Calculated properties

Pt2AuMg3 (space group P4/mmm), at 3 GPa by CHGNet 0.3.0 (machine-learned potential) (remark: doubtful: it relaxed to a cell whose proportions differ from the given one's by over 8%) → volume 16 Å3/atom
orthorhombic beryllium silicon nitride, +0.8% biaxial strain in the (001) plane by PET-OMat-S (machine-learned potential) → volume 9 Å3/atom; vs expt.: unstrained BeSiN2 (Pna21): volume = 8.36 Å³/atom (diffraction)
ScSb3Se2Te4 (space group Pm, No. 6) by rVV10 → volume 32 Å3/atom
Hf2AlC (space group C2/m) by BEEF-vdW → volume 17 Å3/atom
Ti2MoRu (space group P4/mmm, No. 123) by HSE03+SOC → volume 15 Å3/atom
chalcopyrite zinc germanium arsenide, +2.4% biaxial strain in the (001) plane by DFT (PBEsol) → volume 23 Å3/atom; vs expt.: unstrained ZnGeAs2 (I-42d): volume = 22.40 Å³/atom (diffraction)
YHBrI (space group R3m, No. 160) by rev-vdW-DF2 → volume 24 Å3/atom
scandium(III) selenide (space group Immm, No. 71) by DFT-LDA → volume 23 Å3/atom